Simulation summary

Formula	Space group	System	Method	Remark	Result	lab value
ordered Rb0.8K0.2H	R-3m	-2% biaxial strain in the (0001) plane	DFT-PBEsol	-	εs 8	-
Mo3B4	Immm	-	SevenNet-l3i5 (machine-learned potential)	-	lowest zone-center optical phonon frequency (negative if imaginary) 73.67 cm-1	-
MoAlB4	P6/mmm	-	DFT-HSE06	-	ΔEf -0.2 eV/atom	-
Cd2Sn3O8	C2/m	at 3 GPa	SevenNet-0 (machine-learned potential)	-	volume per atom 14 Å^3/atom	-
KIrSe2	R-3m	-	DFT-r2SCAN	-	me* 0.34 m0	-
LiAl2NbO6	R3	-	GW (G0W0@r2SCAN)	-	calculated min. direct gap 5.774 eV	-
Nb2Zr4B3C	C2	-	DFT-HSE06	-	ΔEf -0.5 eV/atom	-
YSc2InP	P4/mmm	-	MS-B86bl	-	volume per atom 26 Å^3/atom	-
Hf3RuN4	Cmmm	on the lattice of Hf3TiN4	HISS	-	density of states within about 0.2 eV of the Fermi energy 0.280 states/eV per atom	-
FeGe2	Fmmm	-	HISS	-	calculated E_gap 0.0 eV	FeGe2 (I4/mcm): band gap 0 eV (metallic, no gap)
MnGa2Al6	P-62m	-	AM05	-	ΔEf -0.1 eV/atom	-
W2Ga	Fmmm	-	SG4	-	volume per atom 15 Å^3/atom	-
Ti2RhPtGe2	P-6m2	-	DFT-PBEsol	without LO-TO splitting	ω_max(Γ) 291 cm-1	-
BaLuO6I	P312	+1% biaxial strain in the (0001) plane	DFT-PBEsol	without LO-TO splitting	ω_max(Γ) 662 cm-1	-
Lu3MoO6	R-3	-	DFT-PBEsol	-	largest single-site spin moment (m_max) 1.621 μB	-
NaGeP	P3m1	-	DFT-r2SCAN	-	ΔEf -0.4 eV/atom	-